According to r2SCAN, Mn4NbHf [No. 216] has a volume of 15.5 Å³/atom.
At the r2SCAN level, Ni4Ti3Ge2Si2 [No. 71] shows a volume of 13.2 Å³/atom.
According to r2SCAN, ZrTi2NiIr2Al3 [Amm2] has a volume of 15.4 Å³/atom.
According to r2SCAN+U, pseudobrookite iron(III) titanate has a volume of 11.5 Å³/atom. Experiment gives it a volume of 11.32 Å³/atom (diffraction).
At the r2SCAN level, Ta7B4C4 [No. 71] shows a volume of 10.8 Å³/atom.
At the r2SCAN+rVV10 level, C4H10ClN [No. 62] shows a volume of 8.8 Å³/atom. Experimentally, it has a volume of 9.74 Å³/atom (200 K, diffraction).
According to r2SCAN, Sc2RuAg [Fm-3m] has a volume of 17.8 Å³/atom.
According to r2SCAN+U, manganese(III) arsenate [No. 62] has a volume of 12.6 Å³/atom. Experiment gives MnAsO4 (P21/c) a volume of 11.89 Å³/atom (293 K, diffraction).
At the r2SCAN level, ZnAu4Sr2Si3 [No. 115] shows a volume of 20.1 Å³/atom.
According to r2SCAN+U, CsFe(SO4)2 [P-3m1] has a volume of 16.4 Å³/atom.
According to r2SCAN, AlGaMgO4 [No. 74] has a volume of 9.6 Å³/atom.
At the r2SCAN level, Al2Cu2PdFeHf2 [No. 115] shows a volume of 15.0 Å³/atom.
According to r2SCAN+U, Np2BaNa2O7 [No. 139] has a volume of 15.6 Å³/atom.
According to r2SCAN, HfZr12Zn3 [P4/mmm] has a volume of 21.2 Å³/atom.
According to r2SCAN, GaInCuO4 [No. 160] has a volume of 11.5 Å³/atom.
At the r2SCAN+rVV10 level, USc2Rb2Te6 [No. 12] shows a volume of 37.3 Å³/atom.
According to r2SCAN, FeCrV2 [No. 123] has a volume of 12.7 Å³/atom.
At the r2SCAN level, IrCrHf2 [No. 225] shows a volume of 16.9 Å³/atom.
At the r2SCAN level, Zn3Li4KF12 [No. 204] shows a volume of 10.4 Å³/atom.
According to r2SCAN, Nd3B2N4 [No. 71] has a volume of 13.4 Å³/atom.
At the r2SCAN level, GdLiS2 [No. 141] shows a volume of 21.2 Å³/atom.
At the r2SCAN+rVV10 level, PdKI6 [No. 12] shows a volume of 37.0 Å³/atom.
According to r2SCAN, CuPd4Sc [No. 65] has a volume of 15.0 Å³/atom.
According to r2SCAN+rVV10, RaLiSb [No. 194] has a volume of 33.9 Å³/atom.
At the r2SCAN level, BiPd9V2 [No. 123] shows a volume of 15.5 Å³/atom.
At the r2SCAN+rVV10 level, PuCa2TlCl8 [No. 10] shows a volume of 29.8 Å³/atom.
According to r2SCAN+rVV10, PuLiBr5 [No. 15] has a volume of 33.3 Å³/atom.
According to r2SCAN, Ga2In2Pt3 [No. 12] has a volume of 17.9 Å³/atom.
According to r2SCAN, Co8HfMg3 [No. 160] has a volume of 13.3 Å³/atom.
At the r2SCAN level, Ni3Hf2Si4 [No. 64] shows a volume of 13.3 Å³/atom.
At the r2SCAN+U level, V2Ni2EuO8 [No. 148] shows a volume of 11.7 Å³/atom.
According to r2SCAN+rVV10, Rb2TiSb2 [Ibam] has a volume of 40.0 Å³/atom.